## α-tin monosulfide (Pnma, No. 62)
rVV10 results
cell parameter a: 11.53 Å
lattice parameter b: 4.066 Å
unit cell dimension c: 4.431 Å
observed: a = 11.4, b = 4.091, c = 4.21 Å (diffraction, on the paper's own axes)